Computed values

PBEsol on r2SCAN+rVV10 geometries run on TiN(111) covered by 2/3 ML O + 1/3 ML OH, both on the N sites that continue the bulk lattice (remark: an idealized termination) finished: workfunction = 3.56 eV
LDA on rescaled PBEsol geometries run on Cu (Fm-3m), (110) facet, unreconstructed (remark: not checked against measurements) finished: workfunction = 4.75 eV; vs measured: work function 4.5 eV (single crystal, (110) face, angle-resolved photoemission)
RPBE//rev-vdW-DF2 run on HfSi (Pnma), (110) facet, outer planes as cut: Si/Hf/Hf/Si at depths of 0.0/0.4/0.9/1.4 Å, axes: 6.9 × 3.8 × 5.2 Å (remark: not checked against measurements) finished: workfunction = 3.89 eV
DFT-PBEsol run on (100)-oriented Nb finished: workfunction = 3.66 eV
RPBE//rev-vdW-DF2 run on Pd2Si (P-62m), (0001) facet, outer planes as cut: Pd3Si2/Pd3Si/Pd3Si2/Pd3Si at depths of 0.0/1.7/3.5/5.2 Å (remark: not checked against measurements) finished: workfunction = 4.27 eV; vs measured: Pd2Si (P-62m): work function 5.1 eV (approximate mid-value of reported values)
optB88-vdW//rev-vdW-DF2 run on Ir (Fm-3m), (111) facet (remark: not checked against measurements) finished: workfunction = 5.74 eV; vs measured: Ir (fcc, Fm-3m): work function 5.76 eV ((111) face, listed as experimental)
optB88-vdW//rev-vdW-DF2 run on Ni2Si (Pnma), (012) facet, outer planes as cut: Ni/Ni/Si/Si at depths of 0.0/0.1/0.3/0.5 Å, axes: 5.0 × 3.7 × 7.0 Å (remark: not checked against measurements) finished: workfunction = 5.03 eV; vs measured: Ni2Si (Pnma): work function 4.94 eV
LDA on rescaled PBEsol geometries run on MoSi2, (2 1 -3) surface, C11b structure, unreconstructed, vicinal to (110) (remark: not checked against measurements) finished: workfunction = 4.42 eV